Simulation summary

[PBEsol] Fe4MnV (space group F-43m, No. 216) (remark: doubtful): electronic DOS in a window of about ±0.2 eV centered on the Fermi energy = 1.184 states/eV per atom, DOS spin polarization near E_F = -20.47 %, G_H = 101.3 GPa, aggregate Young's modulus Y (VRH) = 254.7 GPa, stiffness matrix element C11 = 279.9 GPa, stiffness matrix element C12 = 122.0 GPa
[r2SCAN+rVV10] CoNi4Cu3 (space group Cmmm), on the lattice of CoNi4Ag3: electronic DOS in a window of about ±0.2 eV centered on the Fermi energy = 0.920 states/eV per atom, DOS spin polarization near E_F = -67.34 %, maximum local spin moment = 2.236 μB
[LDA] C3Ge4PbSi6 (space group Cm, No. 8) (remark: doubtful: it includes the strain energy of another functional's geometry): heat of formation = 0.18 eV atom⁻¹
[vdW-DF3-opt2] Ta5W2 (space group C2/m, No. 12): atomic volume = 17.2 Å³/atom
[TM] MnAg5Al (space group P4/mmm) (remark: doubtful: it includes the strain energy of another functional's geometry): heat of formation = 0.20 eV atom⁻¹
[r2SCAN] O3RuSb (space group Pm-3m, No. 221) (remark: doubtful): magnetic moment per atom = 0.23 Bohr magnetons per atom
[r2SCAN] CoCr3 (space group Pm-3n, No. 223), -1.6% axial strain in the [001] direction (remark: doubtful): atomic volume = 11.1 Å³/atom
[HSE06] GaIrSrTi (space group F-43m, No. 216): calculated minimum direct band gap = 1.544 eV, hole eff. mass (directional harmonic avg.) = 0.465 m0
[HSE06] Bi2NiO8Pt (space group P2/m, No. 10): magnetic moment per atom = 0.16 Bohr magnetons per atom
[optB86b-vdW] C7H9NO2S (space group P1, No. 1): calculated minimum direct band gap = 4.043 eV
[r2SCAN+rVV10] Al4InP2Sb3 (space group Imm2, No. 44), -0.75% axial strain in the [001] direction: electron effective mass m* = 0.39 m0
[HSE06] Cs3Hg3P2 (space group R-3m, No. 166) (remark: doubtful: it includes the strain energy of another functional's geometry): heat of formation = -0.01 eV atom⁻¹
[PBEsol] Ag2GaPtSc4 (space group R-3m, No. 166): atomic volume = 18.5 Å³/atom
[PET-MAD-S 1.6 (machine-learned potential)] ordered Ba0.5Sr0.5O (space group P-6m2, No. 187), +2% axial strain in the [11-20] direction: energy difference ΔE with respect to the unstrained lattice = 1.888 meV atom⁻¹, applied uniaxial stress (σ > 0 for tension) = 1.647 GPa
[HSE06] Hg2Mg5S4Se3 (space group R3m, No. 160): calculated minimum direct band gap = 1.238 eV
[mBEEF] Sc6Zn6SnSi2 (space group C2/m): calculated E_g = 0.00 eV
[r2SCAN] double perovskite Ba2CoO6W: magnetic moment per atom = 0.30 Bohr magnetons per atom; vs measured: saturation moment per atom = 0.21 μB (in a saturating field, 1.6 K, pulsed-field magnetization)
[rev-vdW-DF2] H3OV (space group Aem2, No. 39): density = 2.114 g/cc, mean nearest-neighbour (NN) spacing = 1.389 angstrom, unit-cell parameter a = 4.875 angstrom, unit-cell parameter b = 8.404 angstrom, unit-cell parameter c = 5.365 angstrom, mean first-shell distance at the H site = 1.136 angstrom
[HSE06] CaMnAl6 (space group P4/mmm) (remark: doubtful): atomic volume = 19.8 Å³/atom
[r2SCAN] AlAuLa (space group C2/m, No. 12): average of the 7 shortest interatomic distances from the Au site = 2.954 angstrom
[PET-OMat-S (machine-learned potential)] Co4NiPd5 (space group P2/m, No. 10): heat of formation = 0.06 eV atom⁻¹
[r2SCANh] CuLiMgSSnTe3 (space group P1, No. 1): calculated E_g = 1.42 eV
[GLLB-SC] S3Sr (space group Aea2, No. 41), biaxially strained by +2.4% in the (001) plane, cell otherwise fixed: hole eff. mass (directional harmonic avg.) = 0.916 m0
[r2SCAN] NiO3Zr (space group R-3, No. 148): atomic volume = 11.4 Å³/atom